Calculated properties

Compound; Symmetry; Case; Functional; Remark; Energy of formation [eV/atom]; lab value
Pb3SiGe4; P-43m, no. 215; -; PBEsol; -; 0.25; -
PtNi3Si4; Pm, no. 6; -; PBE; doubtful: it includes the strain energy of another functional's geometry; -0.51; -
RuZnB4; Pmm2; -; PET-OMat-S (machine-learned potential); -; 0.22; -
Ba3PbS2O10; Cm; -; PBE; -; -2.12; -
Sn2GeSSe5; Cm, no. 8; -; PET-OMat-S+D3(BJ) (machine-learned potential); -; -0.32; -
Hg3Li; P6_3/mmc, no. 194; -; PBEsol; doubtful: it includes the strain energy of another functional's geometry; -0.24; formation enthalpy = -112.1 kJ/mol (291 K, thermochemical data quoted from Bichowsky and Rossini)
SnPtS4; P2/m, no. 10; -; rev-vdW-DF2; -; -0.51; -
ordered InSe0.5S0.5; R3m, no. 160; -; PBE+D3(BJ); -; -0.53; -
TiMo2WFe8; P3m1, no. 156; -; PBEsol; doubtful: it includes the strain energy of another functional's geometry; -0.03; -
HfZr2Ti2N5; R3m, no. 160; -; PBEsol; -; -1.93; -
HfSnO4; I4_1/amd, no. 141; -; PBEsol; -; -2.46; -
AuCuAl4; I422; -; PET-OMAD-S (machine-learned potential); -; -0.20; -
Pt3IrSi4; Cm, no. 8; -; revTPSS; doubtful: it includes the strain energy of another functional's geometry; -0.74; -
TaW2S6; -; sheet; r2SCAN; -; -1.01; -
ordered Sc0.5Al0.5N; P3m1, no. 156; -; LDA; doubtful: it includes the strain energy of another functional's geometry; -1.82; -
CoAuSi2; Pmn21; -; PET-OMat-S (machine-learned potential); -; -0.11; -
Rb2KScH6; Fm-3m; -; PBE; -; -0.28; -
TaNiB2; Pnma; -; PBEsol; -; -0.69; -
Si3CGe2; P3m1, no. 156; -; PBEsol; -; 0.34; -
In3GaSe3S; Pm, no. 6; -; PET-OMat-S+D3(BJ) (machine-learned potential); -; -0.53; -
Sr2SbVO6; Pm, no. 6; -; PBE; -; -2.31; -
ordered Ga0.75Al0.25N; Cm, no. 8; -; r2SCAN; doubtful: it includes the strain energy of another functional's geometry; -0.89; -
ordered MgS0.5Te0.5; P3m1, no. 156; -; PBEsol; -; -1.07; -
Ni2PAsS2; P21; -; PBE; -; -0.34; -
Cs2SnF6; P-3m1, no. 164; -; PBE+SOC; doubtful: it includes the strain energy of another functional's geometry; -2.85; -
InGa3Sb2As2; Amm2, no. 38; -; r2SCAN; -; -0.28; -
Ni2Ge; P6_3/mmc, no. 194; -; PW91; doubtful: it includes the strain energy of another functional's geometry; -0.18; Ni2Ge (Pnma): formation enthalpy = -111 kJ/mol
Cu3TaSeS3; R3m, no. 160; -; PBE; -; -0.60; -
CrSiTe3; R-3; sheet, 1 layer; PBE; doubtful: it includes the strain energy of another functional's geometry; -0.18; -
ordered Hg0.2Zn0.8S; R3m, no. 160; -; PET-MAD-S 1.6 (machine-learned potential); -; -0.84; -
GeSiAs2O; Cc, no. 9; -; AM05; doubtful: it includes the strain energy of another functional's geometry; -0.50; -
Li4ZnCdCl8; F-43m, no. 216; -; SevenNet-l3i5 (machine-learned potential); -; -1.54; -